CoMo2P (Amm2, orthorhombic), at the lattice parameters of Ta2CoP; hybrid DFT (HSE06); electronic DOS in a window of about ±0.2 eV centered on the Fermi energy 0.235 states/eV per atom; mean Fermi velocity ⟨v_F⟩ 2.993 10⁵ m/s
MoP2 (C2/m, monoclinic), -3% biaxial strain parallel to (001); r²SCAN+D3(BJ) (remark: doubtful: the average over energy may be far from the value at the Fermi level itself, and can even change the other way); electronic DOS in a window of about ±0.2 eV centered on the Fermi energy 0.175 states/eV per atom
CaAuAs (P-6m2); DFT (r2SCAN); electronic DOS in a window of about ±0.2 eV centered on the Fermi energy 0.237 states/eV per atom; mean Fermi velocity ⟨v_F⟩ 4.623 10⁵ m/s
Zr2PdAl3 (R-3m); rev-vdW-DF2; electronic DOS in a window of about ±0.2 eV centered on the Fermi energy 0.992 states/eV per atom
AsGeNi2Y (I4mm, tetragonal); DFT (r2SCAN); electronic DOS in a window of about ±0.2 eV centered on the Fermi energy 0.437 states/eV per atom
Co2ScSn (Fm-3m, cubic), under 5 GPa; HISS; electronic DOS in a window of about ±0.2 eV centered on the Fermi energy 0.356 states/eV per atom; spin polarisation of the electronic states near the Fermi level -50.28 %; largest atomic spin magnetic moment 1.826 μ_B [measured: Co2ScSn (Fm-3m) at ambient pressure: ordered moment = 0.55 μB (for Co, magnetization at 5 K)]
SiV3 (P4/mmm, tetragonal); hybrid DFT (HSE06); electronic DOS in a window of about ±0.2 eV centered on the Fermi energy 0.540 states/eV per atom; mean Fermi velocity ⟨v_F⟩ 3.132 10⁵ m/s
TiVSi (P4/nmm), +2% uniaxial strain along [100]; DFT (r2SCAN); electronic DOS in a window of about ±0.2 eV centered on the Fermi energy 0.500 states/eV per atom; E_strain -0.726 meV atom⁻¹; uniaxial tensile stress (negative in compression) -0.591 GPa